paramelaconite (Cu4O3) by MS2 → mean atomic volume 11.8 Å^3/atom [measured: volume = 12.09 Å³/atom (diffraction)]
B2 ruthenium monoaluminide by OFR2 → mean atomic volume 13.2 Å^3/atom [measured: volume = 13.39 Å³/atom (diffraction)]